Simulation summary

| crystal | symmetry | case | experimental value | method | remark | result |
|---|---|---|---|---|---|---|
| Al | - | (001) film, about 10 Å thick, with Ag for the outermost Al | - | rSCAN | - | work function φ 4.41 eV |
| In2CS(11-20) surface | P3m1, No. 156 | slab thickness = 7.6 Å | - | PBE | - | electron affinity 4.39 eV |
| Cd4SSe2Te | P3m1, No. 156 | neutral Cd monovacancy (next to 3 Se and 1 Te), 32 atoms per supercell, pure elements as reference | - | PET-MAD-S 1.6 (machine-learned potential) | - | formation energy E_f 2.93 eV |
| wurtzite SiC(10-10) surface | - | H-capped slab of thickness 10.6 Å | bulk SiC (3C, F-43m): smallest direct gap = 6.0 eV (298 K) | HSE06@PBE | - | calculated min. direct gap 4.115 eV |
| MoWSe2Te2 | P3m1, No. 156 | neutral Mo antisite on the Te site (next to 3 Mo), 24-atom supercell | - | r2SCAN | - | total spin magnetic moment of the cell 2 μ_B; maximum local spin moment 1.735 μ_B |
| Al4InGaTe3Se3 | - | sheet | - | LDA | doubtful: it includes the strain energy of another functional's geometry | mixing energy relative to isostructural In5GaTe3Se3 and Al5GaTe3Se3 sheets -5.434 meV/atom |
| Cd2SeS | P-4m2, No. 115 | - | - | PBE | - | calculated bandgap energy 0.67 eV |
| ZnMgSSe(11-20) surface | P3m1, No. 156 | slab thickness = 8.1 Å | - | LDA | doubtful: it includes the strain energy of another functional's geometry | surface formation energy 0.45 J m⁻² |
| YSc2InN4 | R3m | neutral Y vacancy, 32-atom cell, from the pure elements | - | PBE | - | formation energy E_f 7.90 eV |
| ZrTe2 | P-3m1, No. 164 | two-dimensional structure, 4 monolayers | - | PBE+D3(BJ) | - | work function φ 4.88 eV |
| Mg2Cd2Zn3HgTe8 | Cm | - | - | r2SCANh | doubtful: it includes the strain energy of another functional's geometry | energy relative to the composition-weighted average of MgCdHg2Te4 and MgCdZn2Te4 in their Pmm2 forms 1.497 meV/atom |
| Zn2MgTe3 | Cm, No. 8 | - | - | PBEsol | - | calculated largest gap near EF 1.274 eV; calculated gap between the highest occupied and lowest unoccupied levels 1.274 eV |
| MnBi2Te4 | R-3m | - | ordered moment = 4.04 μB (for Mn, 10 K, neutron powder diffraction) | vdW-DF-cx | - | maximum local spin moment 4.337 μ_B |
| antifluorite Rh2P | - | neutral P antisite on the Rh site, 24-atom supercell | - | PBE | - | mean outward relaxation of the nearest neighbours around the defect 0.113 Å; largest displacement magnitude among host-lattice atoms 0.113 Å |
| NdLaH6 | R-3m, No. 166 | substitutional Lu on the Nd site, 1 out of 4 | - | PET-OMat-S (machine-learned potential) | - | substitution energy E_sub 0.19 eV |
| PtCo | R-3m, No. 166 | - | PtCo (CuAu type, P4/mmm): saturation moment per atom = 1 μB (0 K, ordered state) | PBEsol | - | magnetic moment 1.07 μB/atom |